Computed values

crystal & symmetry & case & functional & atomic volume [A^3/atom] & measured \\
\hline
Ca2MgSi2O7 & P-421m & - & GGA-PBEsol & 12.7 & volume 12.81 Å³/atom (297 K, diffraction) \\
Cu₃Ta & Fm3̄m & - & GGA-PBEsol & 13.0 & - \\
CSe₂ & P4₂/mnm & P = 2 GPa & HSE06+D3 & 26.5 & - \\
WZr₂Ge₆ & C222 & - & HSEsol & 16.4 & - \\